DFT results

When Ca2AsCl (P3m1) is calculated with DFT-r2SCAN (remark: doubtful), the electron effective mass m* is 0.37 mₑ.
We ran AM05 on Ti3ZrO8 (P2) and found that its cell volume per atom is 10.7 Å³/atom.
We ran LAK on FeSe (Cmme) (-1.2% biaxial strain in the (001) plane) and found that its magnetization M is 0.00 μ_B/atom.
We ran DFT-PBEsol on RhPd (P4/mmm) and found that its unit-cell edge length a is 2.714 angstrom, its c-axis lattice parameter is 3.801 angstrom, its mass density is 12.41 g/cm³, its mean nearest-neighbour (NN) spacing is 2.701 angstrom, its shortest Rh–X distance (X in the first shell) is 2.701 angstrom and its d_max from Rh to its first coordination shell is 2.714 angstrom.
We ran DFT-r2SCAN on InGaCdO4 (R3m) and found that its cell volume per atom is 12.7 Å³/atom.
We ran DFT-PBE on a free-standing 2D crystal of PtVS2Se2 (on the lattice of SnPtS2Se2) and found that its WF is 5.74 eV.
When GaMn3 (Pm-3n) (+1% uniaxial strain along [111]) is calculated with DFT-PBEsol, the magnetization M is 0.23 μ_B/atom. In the lab, unstrained GaMn3 (D022, I4/mmm) shows a saturation moment per atom of 0.26 μB.
We ran DFT (LDA) on ZnCdSeTe (R3m) (-2.4% biaxial strain in the (10-10) plane) and found that its cell volume per atom is 26.4 Å³/atom.
When Ag2PdH4 (I4/mmm) is calculated with PET-OMat-S (machine-learned potential) (remark: without LO-TO splitting), the highest Γ-point phonon frequency is 1667 cm-1.
When In2Ga2SeTe3 (Fmm2) (-2.25% biaxial strain in the (001) plane) is calculated with DFT (LDA), the cell volume per atom is 25.7 Å³/atom.
We ran PW91 on AlGaO3 (R32) (remark: doubtful: it includes the strain energy of another functional's geometry) and found that its formation energy per atom is -2.49 eV atom⁻¹.
We ran PET-OMat-S (machine-learned potential) on VHfCu2O4 (P4/mmm) and found that its Hill-averaged shear modulus G_H is 39.94 GPa, its Young's modulus E in the Hill approximation is 111.9 GPa, its single-crystal elastic constant C11 is 302.0 GPa, its single-crystal elastic constant C12 is 118.3 GPa, its single-crystal elastic constant C13 is 132.5 GPa and its single-crystal elastic constant C33 is 320.8 GPa.
We ran GW (G0W0@PBEsol) on HfZrO4 (Cmmm) (+1% uniaxial strain along [001]) and found that its calculated minimum vertical band gap is 5.253 eV.
When a sheet of In6TeS2Se3 (+1.2% biaxial strain in its plane) is calculated with DFT-PBE (remark: doubtful), the valence band maximum below the vacuum level is 5.82 eV.
When YOBiS2 (P4/nmm) is calculated with PBE+D3(BJ)-ATM, the cell volume per atom is 21.2 Å³/atom.
When Al3AsSb2 (P3m1) (on the lattice of Ga3AsSb2) is calculated with DFT-PBE, the calculated minimum vertical band gap is 0.347 eV.
When BiNbLi2O6 (R3) (-0.5% biaxial strain in the (0001) plane) is calculated with DFT-PBEsol, the unit-cell edge length a is 5.319 angstrom, the c-axis lattice parameter is 14.32 angstrom, the mass density is 5.847 g/cm³, the mean nearest-neighbour (NN) spacing is 2.011 angstrom, the shortest Bi–X distance (X in the first shell) is 2.066 angstrom and the d_max from Bi to its first coordination shell is 2.197 angstrom.
When SrTiO3 (P63/mmc) (+3.6% biaxial strain in the (0001) plane) is calculated with DFT-PBE, the electron effective mass m* is 0.63 mₑ. Experimentally, SrTiO3 (Pm-3m) has an electron mass of 1.3 m_e (density-of-states, degenerate n-type, Schottky barrier tunnelling).
When RhFe3N (Pm-3m) is calculated with DFT-r2SCAN, the magnetization M is 1.92 μ_B/atom. Measurements on RhFe3N (Pm-3m) find a net moment of 1.66 μB/atom (from the saturation magnetisation).
We ran DFT-r2SCAN on Mg2Pb (Fm-3m) (at 2 GPa) and found that its calculated minimum vertical band gap is 0.894 eV.
We ran DFT (LDA) on Ca3F2Br4 (I4/mmm) and found that its cell volume per atom is 31.6 Å³/atom.
When BAl3P2As2 (P3m1) is calculated with DFT-HSE06, the calculated band gap is 1.41 eV.
We ran DFT-PBE on Ni2CoLu4 (P-3) and found that its max. atomic spin moment m_s is 0.000 μ_B.
When willemite-II Si3N4 (I-43d) (-1% biaxial strain in the (001) plane) is calculated with DFT-PBEsol, the calculated band gap is 3.92 eV. In the lab, unstrained Si3N4 (amorphous) shows a band gap of 5.0 eV (298 K).